DFT results

| crystal | space group | system | functional | remark | calculated band gap E_g [eV] | measured |
|---|---|---|---|---|---|---|
| Ga₂NP | Pmc2₁ | - | HSE06 | - | 1.08 | - |
| SrB2O4 | Cccm | - | PBEsol+D3(BJ) | - | 5.00 | - |
| CoIrMo₂Ru₂Si₆ | Fmm2 | [010]–[001] shear strain: +1.2% | HSE06 | - | 0.00 | - |
| CrB-type YSi | Cmcm | +3% biaxial strain in the (100) plane, other dimensions held | HSE06 | - | 0.00 | unstrained YSi (Cmcm): band gap = 0 eV (metallic, no gap) |
| AlBNP | P3m1 | [1-100] axis strained uniaxially by -1% | HSE06 | - | 2.02 | - |
| Ga₂In₂SSe₃ | Pm | - | HSE06 | doubtful: the cell may not be fully relaxed | 1.26 | - |
| AsNSr₂Zn | P2₁/m | - | DD-RSH-CAM | - | 1.74 | - |
| CdPb₅S₅Se | P3m1 | [0001] axis strained uniaxially by -1% | TPSS | - | 0.51 | - |
| LiPZn | F-43m | - | HSE06 | - | 1.90 | band gap = 2.12 eV (95 K) |
| Ba3Ti2O7 | Fmm2 | -2.25% uniaxial strain along [010], other dimensions held | HSE06 | - | 3.84 | - |
| Mg2Pt4Zn2B | I4/mmm | - | LDA | - | 0.00 | - |
| AlMgPdPt | F-43m | - | r²SCAN+SOC | - | 0.00 | - |
| O₄PbSi | I-4 | - | HSE06 | - | 3.62 | - |
| C3IN | P21/m | - | HSE06+D3 | - | 4.32 | - |
| CsK2Br3 | Immm | at 4 GPa | HSE06 | - | 5.97 | - |
| AlAs₃B₃N | Pm | - | HSE06 | - | 0.00 | - |
| C₅Si₄Ti | I-4m2 | - | GFN1-xTB (tight binding) | - | 0.69 | - |
| InLu₅O₁₂W | P1 | - | PBEsol | - | 2.68 | - |
| In₃S | R-3m | at the lattice parameters of In₃Se | LAK | - | 0.00 | - |
| AgCdInSe₃ | Cm | - | HSE06 | - | 0.75 | - |
| Cr₄V₃W₅ | Imm2 | - | HSE06 | - | 0.00 | - |
| GeO₈Si₂Sn | C2/m | - | r²SCAN50 | - | 8.47 | - |
| Al₂Se₄Zn | P-42m | [110] axis strained uniaxially by +1.5% | LDA | - | 1.99 | unstrained Al2Se4Zn (I-4): band gap = 3.52 eV (13 K, optical energy gap) |
| CHf₂S | R-3m | - | HSEsol | - | 0.00 | - |
| MoS₃Se₅W₃ | P3m1 | - | HSE06+D3(BJ) | - | 1.12 | - |
| MoSi2-type Au2Al | I4/mmm | -0.5% biaxial strain in the (001) plane | rSCAN | - | 0.00 | unstrained Au2Al (phase not stated): band gap = 0 eV (metallic, no gap) |
| SiO2 | C2 | -2.4% biaxial strain in the (010) plane, other dimensions held | GW (G0W0@HSE06) | - | 9.35 | unstrained SiO2 (phase not stated): band gap = 8.95 eV |
| AgCuIn₂Te₄ | I-4 | 1 GPa | HSE06 | - | 1.05 | - |
| ScTi4Cu | P4/mmm | - | HSE03 | - | 0.00 | - |
| KCd2InSe2S2 | Fmm2 | - | r²SCAN+D3(BJ) | - | 1.40 | - |
| Ga₂PtRu | P4/mmm | - | MS1 | - | 0.00 | - |
| As₃Ga₂Na₆P | Cm | - | PBEsol | - | 0.79 | - |